Calculated properties

At the PET-OMAD-S (machine-learned potential) level, ZrWSi (zirconium tungsten silicide) in Ima2 shows an E_form of -0.48 eV per atom.
According to GFN1-xTB (tight binding), ordered NbS0.25Se1.75 in P3m1 has a DOS within ~0.4 eV of EF of 1.057 states/eV per atom.
According to HSE06@PBE, Ge2SbAsTe5 in P3m1 ((0001) plane strained biaxially by +1.6%, remaining dimensions unchanged) has a calculated band-gap energy of 0.46 eV.
According to PBE, V6Ir7Ga8Al8 intermetallic in I4mm has a magnetic moment per atom of 0.28 μB per atom.
At the PBE level, CrB2C2 in Pnnm shows an average volume per atom of 8.0 Å³/atom.
According to MACE-MPA-0 (machine-learned potential), tetramanganese nitride in P-43m has an average volume per atom of 11.3 Å³/atom. Experiment gives Mn4N (Pm-3m) a volume of 11.57 Å³/atom (diffraction).
According to PET-OMAD-S (machine-learned potential), ordered InAs0.5P0.5 in P-4m2 ([001] axis strained uniaxially by +1%) (remark: without LO-TO splitting) has a maximum zone-center phonon frequency (no LO-TO splitting) of 296 cm^-1.
According to Tersoff (force field), ordered Ge0.25Si0.75 in C2/m ([100] axis strained uniaxially by +1.5%) has an energy relative to the unstrained structure of 2.309 meV per atom and an applied uniaxial stress (σ > 0 for tension) of 2.384 GPa.
According to MACE-MPA-0+D3(BJ) (machine-learned potential), CaMg2Bi2 in P-3m1 has a C44 of 26.36 GPa, a νH of 0.260, a polycrystalline longitudinal sound velocity of 3.496 km s⁻¹, a polycrystalline transverse sound velocity of 1.991 km s⁻¹ and a Debye characteristic temperature from elastic data of 213.9 K.
At the r2SCAN level, SiSn in I-4m2 shows a DOS within ~0.2 eV of EF of 0.383 states/eV per atom and a mean Fermi velocity ⟨vF⟩ of 12.76 10⁵ m/s.
According to r2SCAN, Li2CdPb in F-43m has a unit-cell parameter a of 6.907 angstrom, a density ρ of 6.723 g/cm3 and an average nearest-neighbor distance of 2.991 angstrom. Measurements on it find a = 6.837 Å (diffraction).
According to GW (G0W0@PBEsol), rock-salt PbTe in Fm-3m has a calculated band-gap energy of 1.15 eV. Measurements on it find a band gap of 0.31 eV (rock salt, 300 K).
At the PBEsol level, MnS2 in Pnnm shows a largest S–ligand distance in the first coordination shell of 2.325 angstrom.
According to rigid-ion Morse (force field), ilmenite-type magnesium metagermanate has a C44 of 63.85 GPa, a νH of 0.291, a polycrystalline longitudinal sound velocity of 7.993 km s⁻¹, a polycrystalline transverse sound velocity of 4.340 km s⁻¹ and a Debye characteristic temperature from elastic data of 670.9 K. As measured, it has a longitudinal speed of sound of 7.97 km/s (ilmenite structure, polycrystal) and a transverse speed of sound of 4.21 km/s (ilmenite structure, polycrystal).
According to PET-OMat-S+D3(BJ) (machine-learned potential), GaAlPSb in Pmm2 ((010) biaxial strain, ε = -1%) has an energy relative to the unstrained structure of 2.234 meV per atom and a mean biaxial stress (tension positive) of -1.426 GPa.
At the PBEsol level, Pb2BiNbO6 (lead bismuth niobium oxide) in P4/mmm (fixed Ba2BiNbO6 cell) shows a DOS within ~0.2 eV of EF of 0.152 states/eV per atom.
According to Stillinger-Weber (force field), Hg3Se2Te in P3m1 has a Voigt–Reuss–Hill shear modulus of 16.50 GPa, a Young's modulus E in the Hill approximation of 44.37 GPa, a C11 of 70.58 GPa, a C12 of 36.43 GPa, a C13 of 34.40 GPa and a C33 of 75.53 GPa.
At the vdW-DF-cx level, RbAu5 intermetallic in P6/mmm ([1-100], [11-20] shear strain component = +3.6%) shows a DOS within ~0.2 eV of EF of 0.207 states/eV per atom.
At the PBE+D3(BJ) level, BiSbSTe2 in R3m shows an average volume per atom of 29.4 Å³/atom.
According to PET-OMat-S (machine-learned potential), CrMoC2 (chromium molybdenum carbide) in P4/mmm (remark: without LO-TO splitting) has a maximum zone-center phonon frequency (no LO-TO splitting) of 558 cm^-1.
According to HSE06@PBE, Sn2GeSiO8 in I-4 has a calculated direct band gap of 3.415 eV.
According to HSE06@PBE, ordered Sn0.25Si0.75 in R3m has a calculated band-gap energy of 0.69 eV.
At the PBEsol level, a sheet of InGa5Te5Se (+0.75% biaxial strain in its plane) (remark: doubtful) shows a VBM depth below vacuum of 5.26 eV.
At the SevenNet-l3i5 (machine-learned potential) level, TiVO4 (titanium vanadium oxide) in P-42_1m shows an average volume per atom of 10.5 Å³/atom.